Curie-Weiss temperature, by material and method

TlFe3(SO4)2(OH)6 (R-3m). Calculations give -421 K with r²SCAN+U. Experiment gives -813 K (jarosite).

M-GdTaO4. Calculations give -4.1 K with DFT (r2SCAN). Measurements give -2.77 K (fitted from 50 to 300 K, by magnetic susceptibility, on a polycrystal).

wurtz-stannite Cu2FeSiS4. Calculations give -32 K with DFT (r2SCAN). Experiment gives -19.5 K (from the magnetic susceptibility, on a polycrystal).

gadolinium orthoferrite (GdFeO3). Calculations give -296 K with DFT (r2SCAN). Measurements give -4.3 K.

KFe3(SO4)2(OH)6 (R-3m). Calculations give -445 K with r²SCAN+U. In the lab it is -800 K (jarosite).

CdI2-type VI2 (P-3m1). Calculations give 8.8 K with r²SCAN+U+rVV10. Experiment gives -143 K.

FeF3 (P6/mmm). Calculations give -617 K with r²SCAN+U fit to orders, -617 K with r²SCAN+U and -683 K with r²SCAN linear response. In the lab it is -600 K (hexagonal tungsten bronze, approximate value).

CdFe2O4 spinel ferrite. Calculations give -118 K with r²SCAN+U. Experiment gives -53 K (spinel).

Ca3FeRhO6 (R-3c). Calculations give -6.7 K with r²SCAN+U. In the lab it is -20 K (for Fe, by magnetic susceptibility, on a polycrystal).

sarcopside-type Co3(PO4)2 (P21/c). Calculations give -34 K with r²SCAN+U. Experiment gives -20 K (magnetic susceptibility).

Cs2ReCl6 (Fm-3m). Calculations give -44 K with r²SCAN+rVV10. In the lab it is -45 K (magnetic susceptibility) and -45.5 K (by SQUID magnetometry, on a polycrystalline sample).

GdScO3 (Pnma). Calculations give -5.9 K with DFT (r2SCAN). In the lab it is -6 K (approximate, Curie-Weiss fit 1.2-80 K, magnetic susceptibility).

orthorhombic GdAlO3. Calculations give -8.1 K with DFT (r2SCAN). Experiment gives -4.6 K (orthorhombic perovskite), -4.8 K and -4.81 K.

thortveitite-type Mn2As2O7. Calculations give -26 K with r²SCAN+U. Measurements give -28 K (by magnetic susceptibility).

KAg2FeV2O8 (P-3). Calculations give -5.9 K with r²SCAN+U. Measurements give -20 K (roughly, from the magnetic susceptibility, on a powder).

EuH2 (Pnma). Calculations give 48 K with hybrid DFT (HSE06). In the lab it is 25 K (polycrystal, inverse susceptibility).